Q: What does PBE+D3(BJ) give for a neutral O_i center in MoNbS4 (space group P-6m2, no. 187) (24-atom cell)?
A: The electronic density of states near the Fermi level (within about 0.4 eV) is 0.217 states/eV per atom.

Q: What does PBE give for MnP-type nickel monosilicide(100) surface (10.3 Å film)?
A: The calculated band-gap energy is 0.00 eV.
In the lab, bulk NiSi (Pnma) shows a band gap of 0 eV (a metal, no gap).